layered perovskite Sr2RuO4 (I4/mmm); revPBE+D3; bulk modulus 139 GPa
AlSb (F-43m); RPBE; bulk modulus 46 GPa [observed: bulk modulus 58.1 GPa]
NaSi3BO8 (No. 2); BLYP, Reuss's bound, as under hydrostatic pressure; bulk modulus 61 GPa [observed: bulk modulus 69.8 GPa (triclinic feldspar, B ordered in T1o, single crystal, 300 K, high-pressure single-crystal X-ray diffraction)]
Cr (No. 229); optB86b-vdW; bulk modulus 216 GPa [observed: bulk modulus 160.2 GPa]
CsCl-type TlBr; optB88-vdW; bulk modulus 25 GPa [observed: bulk modulus 21.6 GPa]
bismuthinite (Bi2S3) (Pnma); r²SCAN+D4, Reuss's bound, as under hydrostatic pressure; bulk modulus 31 GPa [observed: bulk modulus 36.6 GPa (pressure-volume equation of state)]
rutile-type NiF2; r²SCAN+rVV10; bulk modulus 129 GPa [observed: bulk modulus 119.7 GPa (single crystal, Voigt-Reuss-Hill average of measured single-crystal constants)]
fluorite-type SrF2, using the r²SCAN-relaxed structure; RPA; bulk modulus 74 GPa [observed: bulk modulus 67 GPa]